Computed values

* Cd₃ZnSTe₃ [Amm2]: PET-OMat-S (machine-learned potential) atomic volume 32.0 Å^3/atom
* Ti₃Ir₂PdAl₃ [P6̄2m]: GGA-PBEsol atomic volume 15.0 Å^3/atom
* Zr₂GeC [R3̄m]: GGA-PBEsol bulk modulus B0 151 GPa
* beta-copper(I) tetraiodomercurate(II): GFN1-xTB (tight binding) atomic volume 33.5 Å^3/atom [measured: volume 32.45 Å³/atom (diffraction)]
* Au₅Se [P6̄2m]: HISS DOS within ~0.2 eV of EF 0.121 states/eV per atom
* Ca₂LaNbO₆ [R3], at 4 GPa: r2SCAN meta-GGA cell length a 5.731 Å, lattice parameter c 14.70 Å, mass density 4.859 g/cm³, average nearest-neighbor distance 2.085 Å, minimum first-shell coordination distance d_min of O 1.946 Å, longest O bond length in the first coordination shell 2.373 Å
* CIN [R3m], at 1 GPa: PET-MAD-S 1.6+D3(BJ) (machine-learned potential) min. optical phonon freq. at Γ (imag. as negative) 134.8 cm-1
* LuAlCl₆ [C2]: r2SCAN+D3(BJ) formation energy from the elements -2.21 eV per atom
* La₂Y₂PSbBi₂ [P2/m]: r2SCAN meta-GGA mass density 6.753 g/cm³, average nearest-neighbor distance 3.105 Å, cell length a 7.763 Å, lattice parameter b 4.437 Å, lattice parameter c 7.783 Å, lattice angle β of the conventional cell 109.7 °
* BaCaAg2Sn2 [Imm2], -0.75% biaxial strain in the (100) plane: r2SCAN meta-GGA cell length a 4.945 Å, lattice parameter b 7.888 Å, lattice parameter c 8.404 Å, mass density 6.389 g/cm³, average nearest-neighbor distance 2.996 Å, minimum first-shell coordination distance d_min of Sn 2.839 Å
* Mg₄HfGe₃O₁₂ [P1̄]: DD-RSH-CAM calculated lowest direct band-gap energy E_dir 6.683 eV
* Ba4N2HBr [R-3m]: r2SCAN meta-GGA static εr 53.6
* Sc2AlN3 [Immm]: PET-OMat-S (machine-learned potential) atomic volume 10.6 Å^3/atom
* CaAu₅ [P6/mmm]: HSE06 hybrid DFT DOS within ~0.2 eV of EF 0.260 states/eV per atom
* Ta₂VCN₂ [Ama2]: PBEsol+DMFT maximum long-time d-shell magnetic moment in the paramagnetic phase 0.130 Bohr magnetons, highest instantaneous on-site magnetic moment of the d electrons 1.707 Bohr magnetons, quasiparticle mass enhancement 1.122
* Sr₂CdIn₃ [Cm]: GGA-PBEsol DOS within ~0.2 eV of EF 0.376 states/eV per atom, Voigt–Reuss–Hill shear modulus 26.20 GPa, Hill-averaged Young's modulus 64.64 GPa, direction-averaged ωp 3.172 eV, directionally averaged resistivity–mean free path product 27.65 10⁻¹⁶ Ω m², Poisson's ratio (Voigt–Reuss–Hill average) 0.234
* InAlSTe [Pm], +0.5% biaxial strain in the (001) plane: HSE06 hybrid DFT calculated lowest direct band-gap energy E_dir 1.948 eV
* CuAl2-type Ta₂Ni, +3% biaxial strain in the (001) plane, other dimensions held: HSE06 hybrid DFT DOS within ~0.2 eV of EF 0.710 states/eV per atom, strain energy 45.05 meV/atom, mean in-plane stress σ∥ (positive = tensile) 14.55 GPa
* FeIr₂Cd₃ [P4/mmm], on the lattice of FeIr2Al3: BLYP net spin moment 0.40 Bohr magnetons per atom
* 2H-ScCuO₂ [P6₃/mmc]: revM11 calculated band gap Eg 9.59 eV [measured: ScCuO2 (phase not stated): optical gap 3.3 eV]
* hcp titanium, +1% uniaxial strain along [0001]: MS-PBEl atomic volume 17.5 Å^3/atom [measured: unstrained Ti (P63/mmc): volume 17.66 Å³/atom (diffraction)]
* CsCdTlF₄ [I4mm], on the lattice of CsMgTlF4: HSE06 hybrid DFT calculated lowest direct band-gap energy E_dir 5.293 eV
* δ-tungsten mononitride [P6̄m2], +1.5% shear strain between [0001] and [1-100]: PET-OMat-S (machine-learned potential) strain energy 0.381 meV/atom, shear stress 1.116 GPa
* WTeCl₄ [P1̄]: rev-vdW-DF2 atomic volume 27.6 Å^3/atom
* RbGaGeBr6 [P312]: MS0 atomic volume 35.9 Å^3/atom
* MgIn₂Se₂Te₂ [P1]: GGA-PBEsol min. optical phonon freq. at Γ (imag. as negative) 53.59 cm-1
* LuSbO₄ [C2/m]: GGA-PBEsol Voigt–Reuss–Hill shear modulus 42.91 GPa, Hill-averaged Young's modulus 116.9 GPa, Poisson's ratio (Voigt–Reuss–Hill average) 0.362, polycrystalline P-wave velocity 5.426 km/s, shear sound speed (polycrystalline) 2.522 km/s
* Ruddlesden–Popper Sr₃Ti₂O₇, +0.8% biaxial strain in the (001) plane: r2SCAN meta-GGA atomic volume 13.0 Å^3/atom [measured: unstrained Sr3Ti2O7 (I4/mmm): volume 12.92 Å³/atom (diffraction)]
* Y₂Ir₂In [Immm]: MS-PBEl formation energy from the elements -0.75 eV per atom
* AlBN₂ [P4̄m2], +0.75% biaxial strain in the (110) plane: BLYP strain energy 1.287 meV/atom, mean in-plane stress σ∥ (positive = tensile) 3.364 GPa
* zinc-blende AlP [F-43m], +3% biaxial strain in the (111) plane: PET-OMAD-S (machine-learned potential) atomic volume 21.4 Å^3/atom
* NbIn [P21/m]: HSE06 hybrid DFT DOS within ~0.2 eV of EF 0.297 states/eV per atom, average band velocity magnitude at EF 4.835 10⁵ m/s